First-principles data

Formula & Space group & Theory & Remark & Result & experimental value \\
\hline
trigonal Mg4 Nb2 O9 & P$\bar{3}$c1 & B3LYP & of the electrons alone, at long wavelengths & refractive index n 1.91; birefringence 0.0208 & - \\
cubic Laves phase GdPt$_{2}$ & - & BEEF-vdW & - & average volume per atom 19.6 Å³ per atom & volume = 18.54 Å³/atom (diffraction) \\